First-principles data

At the LAK level, Pb3MgSe4 (R-3m) shows a mean electron effective mass of 0.28 m_e. According to DFT (PBEsol), Sr2TiNbO6 (P4/mmm) (-3% uniaxial strain along [100]) has a volume of 12 Å³/atom. According to DFT-LDA, WC (P63mc) has a density of states at the Fermi level of 0.375 states/eV per atom. At the rSCAN level, TaW2Mo (P2/m) (remark: doubtful: it includes the strain energy of another functional's geometry) shows a formation energy of -0.1 eV/atom. At the DFT (PBEsol) level, RbKAg2 (Fm-3m) (at 2 GPa) shows a volume of 30 Å³/atom. At the DFT (PBEsol) level, 39R-SiC (R3m) shows a mean electron effective mass of 0.47 m_e. Experiment gives SiC (alpha, wurtzite, P63mc) an electron mass of 0.6 m_e (300 K). At the DFT (PBE) level, Li2SnN2 (P-3m1) (+0.5% uniaxial strain along [0001]) shows a mean electronic relative permittivity of 6.193, a long-wavelength refractive index (mean over directions) of 2.489 and a birefringence (extraordinary less ordinary index) of -0.293. At the DFT (PBE) level, ZrNb5N6 (R32) shows a volume of 11 Å³/atom. According to GLLB-SC, a 2D slab of SnPbBi4Te8 (remark: doubtful: the gap is so narrow that the bands may be inverted) has a hole mass (harmonic mean over directions) of 0.473 m_e. At the DFT (PBE) level, Hf3SnO8 (P-43m) shows a volume of 11 Å³/atom. At the DFT (PBE) level, WMoAl10 (P312) (+1% uniaxial strain along [1-100], other dimensions held) shows a computed band gap of 0.0 eV. According to PET-OMat-S (machine-learned potential), YAgGe (P-62m) (-3% uniaxial strain along [11-20], other dimensions held) has an energy relative to the unstrained cell of 8.334 meV/atom and a uniaxial stress, positive in tension of -4.395 GPa. At the PET-OMat-S (machine-learned potential) level, K2ZrWO6 (P4/mmm) (+1.5% shear strain between [110] and [001]) shows an energy relative to the unstrained cell of 0.709 meV/atom and a shear stress of 1.111 GPa. At the SevenNet-0 (machine-learned potential) level, HfNb2CN2 (P3m1) shows an elastic constant C44 of 131.2 GPa. At the DFT (PBEsol) level, W3Ag (P2/m) shows a density of states within about 0.2 eV of the Fermi level of 0.655 states/eV per atom. According to DFT (PBEsol), Ga3AlP4 (Amm2) (at 1.5 GPa) (remark: doubtful) has a mean electron effective mass of 0.42 m_e. At the DFT (PBEsol) level, Mn3Pt (Pm-3m) (remark: not the ground state) shows an elastic Debye temperature of 565.2 K. At the MACE-MPA-0 (machine-learned potential) level, zinc-blende InN shows a bulk modulus of 112 GPa. As measured, InN (wurtzite, P63mc) has a bulk modulus of 139 GPa (from measured elastic constants). According to Stillinger-Weber (force field), HgZnTe2 (P3m1) (+1.5% uniaxial strain along [0001]) (remark: without LO-TO splitting) has a highest zone-center phonon frequency of 264 cm-1. According to PBE+D3(BJ), In2TeSe (R3m) has a bulk modulus of 25 GPa. According to PET-OMat-S (machine-learned potential), Be4Zn4S7Se (P3m1) (remark: without LO-TO splitting) has a highest zone-center phonon frequency of 600 cm-1. According to HSE06 hybrid DFT, Cu2FeTiSe4 (I-42m) has a largest spin moment on one atom of 3.511 μB. At the PBE+D3(BJ) level, Cu shows a volume of 11 Å³/atom. Experimentally, it has a volume of 11.81 Å³/atom (diffraction). At the HSE06@PBE level, Ca2AuN (Fm-3m) (at 7.5 GPa) shows a computed band gap of 0.9 eV.